First-principles data

A Ru dopant on a Ta site in monoclinic TaBiBa$_2$O$_6$ (1 of 4 replaced) was studied in r²SCAN, where its cell length a equals 10.44 Å, its unit cell dimension b equals 6.031 Å, its cell length c equals 6.088 Å, its average distance from the dopant site to its 6 nearest neighbors equals 1.975 Å and its relative variation of the volume per atom equals -0.841 %.

A neutral H interstitial in Ni$_7$Ir$_3$ (#12) (30-site supercell, μ_Ir at the Ir-rich limit) was studied in MACE-MPA-0 (machine-learned potential), where its formation enthalpy equals 0.15 eV.

A Cr dopant on a Mn site (7-fold site) in MnSe (#25) (1 of 12 replaced) was studied in HSE06, where its theoretical widest DOS gap near the Fermi level E$_F$ equals 1.743 eV, its theoretical E$_{LUMO}$ − E$_{HOMO}$ equals 1.743 eV, its total spin magnetic moment of the cell equals 1 μ_B and its highest spin moment of any atom equals 4.502 μ_B. Experimentally, undoped MnSe (NaCl type, Fm-3m) has a band gap of 2.5 eV.

Within BEEF-vdW, Si2SSe3 (C2/m) is found to have a theoretical bandgap energy of 2.19 eV.

Within r2SCAN+rVV10, Sn substituting for Ta in LiTaO3 (Cmcm) (1 in 6) (remark: doubtful: it includes the strain energy of another functional's geometry) is found to have an energy of substitution of 7.02 eV.

Ag2AlGaTe4 (Pc) was studied in PBEsol, where its volume per atom equals 30.2 Å³ per atom.

A Ni dopant on an Au site in TlAuS$_2$ (#127) (1 of 8 replaced) was studied in BLYP (remark: doubtful: it includes the strain energy of another functional's geometry), where its energy of substitution equals -0.38 eV.

Within PBEsol, ordered In$_{0.4}$Ga$_{0.2}$Al$_{0.4}$As (#5) is found to have a theoretical direct gap E$_g$,dir of 0.667 eV.

Within PBEsol, a Cu dopant on a Pt site in Pt$_2$RuNb (#123) (with 6.25% copper) is found to have a near-Fermi-level density of states (DOS, window half-width ≈ 0.4 eV) of 0.547 states/eV per atom.

A Mo dopant on a Zr site in ZrSc$_2$S$_3$ (#194) (1 of 6 replaced) was studied in HSE06, where its near-Fermi-level density of states (DOS, window half-width ≈ 0.4 eV) equals 0.349 states/eV per atom.

SmSF (#129) was studied in PBEsol, where its volume per atom equals 16.9 Å³ per atom. As measured, it has a volume of 17.18 Å³/atom (diffraction).

Within WC, CdKRbO$_2$ (#107) is found to have a theoretical bandgap energy of 1.62 eV.

SrGaAlS4 (P4/nbm) was studied in PET-OMat-S (machine-learned potential), where its volume per atom equals 24.3 Å³ per atom.

A (101) slab of RuNb$_2$Ta$_2$ (#139) (film thickness 9.4 Å) was studied in r²SCAN, where its E$_{surf}$ equals 2.92 J/m^2.

Mn5Si3-type Zr$_5$Si$_3$ (#193) was studied in HSE06, where its near-Fermi-level density of states (DOS, window half-width ≈ 0.4 eV) equals 0.349 states/eV per atom.

A neutral Li interstitial in Ga$_4$NAs$_3$ (#38) (pure-element reservoirs, 32-atom supercell) was studied in MACE-MPA-0 (machine-learned potential), where its formation enthalpy equals -1.02 eV.

Within PBEsol, a neutral Ca-on-Se antisite (next to 3 Ca and 3 La) in La$_5$Ca$_3$Se$_8$ (#166) (32 atoms per supercell) is found to have a near-Fermi-level density of states (DOS, window half-width ≈ 0.4 eV) of 0.492 states/eV per atom.

Within WC, CuCsS (#63) (remark: doubtful: it includes the strain energy of another functional's geometry) is found to have an E$_{form}$ of -0.77 eV/atom.

A (010) slab of NiRb$_4$O$_4$ (#12) (film thickness 12.7 Å) was studied in HSE06 (remark: doubtful: this k-mesh is coarse for a metal), where its electron affinity χ equals 3.59 eV.

Within PBEsol, the (001) surface of Ru4Ni (Immm) (13.1 Å film) is found to have an E$_{vac}$ − E$_F$ of 4.58 eV.

Within PBEsol, a (001) slab of Pt$_2$Ta (approximately 10 Å thick) is found to have an E$_{vac}$ − E$_F$ of 5.03 eV.

A (100) slab of Al$_3$ZnPt$_4$ (#139) (film thickness 10.0 Å) was studied in PBEsol, where its E$_{surf}$ equals 1.62 J/m^2.

A neutral S-on-Br antisite in NaSO2Br (P21/m) (30-atom cell, from the pure elements) was studied in PBEsol, where its formation enthalpy equals 1.93 eV.

Within PET-OMat-S (machine-learned potential), Fe$_2$EuSi$_2$ (#139) is found to have a volume per atom of 15.8 Å³ per atom.

A neutral O interstitial in La$_4$Ba$_2$Sb$_3$O$_2$ (#139) (33 atoms per supercell) was studied in r²SCAN, where its near-Fermi-level density of states (DOS, window half-width ≈ 0.4 eV) equals 0.339 states/eV per atom.

Within r²SCAN, an Ag dopant on a Pd site (AgPd) (site 1 of 4) in Pd9Al2Bi (P4/mmm, No. 123) (1 in 36) is found to have an energy of substitution of 0.66 eV.

A Br dopant on a Cl site in SrH$_4$O$_2$Cl$_2$ (#15) (1 of 8 replaced) was studied in LDA (remark: doubtful: it includes the strain energy of another functional's geometry), where its energy of substitution equals 0.45 eV.

A neutral Rb vacancy (site 2 of 2) in Rb3LaCl6 (R-3) (30-atom cell) was studied in PBEsol, where its average outward displacement of the defect's nearest neighbors equals 0.577 Å and its largest displacement magnitude among host-lattice atoms equals 1.532 Å.

Within r²SCAN, a neutral Li interstitial in VBaAsO$_6$ (#149) (27 atoms per supercell) is found to have a theoretical widest DOS gap near the Fermi level E$_F$ of 1.538 eV and a theoretical E$_{LUMO}$ − E$_{HOMO}$ of 0.000 eV.

Mo$_{10}$NbTi$_3$Ta$_2$ (#38) was studied in r2SCAN+SOC (remark: doubtful: it includes the strain energy of another functional's geometry), where its mixing energy relative to TaNb$_2$Mo$_5$ and TaTi$_2$Mo$_5$ in the I4/mmm structure equals -5.417 meV atom⁻¹.

Cu substituting for Ge in Mg2GeO4 (Fd-3m) (25% Cu) was studied in r2SCAN+rVV10, where its total spin magnetic moment of the cell equals 3 μ_B and its highest spin moment of any atom equals 1.106 μ_B.

Within r2SCAN+rVV10, an ultrathin sheet of CoO$_8$Cl$_2$ (#148) (layer number N = 1) is found to have an E$_{form}$ of -0.18 eV/atom.